Computed values

Sc2Hf3N4 (scandium hafnium nitride) (P-3m1, No. 164) was studied in DFT-HSE06 (remark: doubtful: it includes the strain energy of another functional's geometry), where its formation energy equals -1.79 eV per atom.
Cd2KRbCl4Br2 (I4/mmm, No. 139) was studied in HLE17 (remark: doubtful), where its harmonic mean of the directional hole effective masses equals 1.892 m_0.
Measurements on NbS (P63/mmc) find a volume of 15.42 Å³/atom (diffraction). NbS (P63/mmc) (started as wurtzite) was studied in GFN1-xTB (tight binding), where its atomic volume equals 20.9 Å3/atom.
AlGa3NAs3 (P3m1, No. 156) was studied in DFT-r2SCAN, where its D_calc equals 4.968 g/cm^3, its average nearest-neighbor distance equals 2.262 angstrom, its lattice parameter along the a axis equals 3.822 angstrom, its lattice parameter c equals 12.55 angstrom and its N-site bond length averaged over the 4 nearest neighbours equals 2.182 angstrom.
Na3LuI6 (sodium lutetium iodide) (R3, No. 146) was studied in DFT-r2SCAN, where its atomic volume equals 38.4 Å3/atom.
Cd2Br3Cl3 (C2, No. 5) was studied in DFT-PBEsol, where its atomic volume equals 35.3 Å3/atom.
Within DFT-PBEsol, CaTiF6 (calcium titanium fluoride) (R-3, No. 148) (remark: without LO-TO splitting) is found to have a highest optical phonon frequency at Γ of 641 cm-1.
Within DFT-HSE06, Mo4SiC2P (P-6m2, No. 187) is found to have a calculated bandgap energy of 0.00 eV.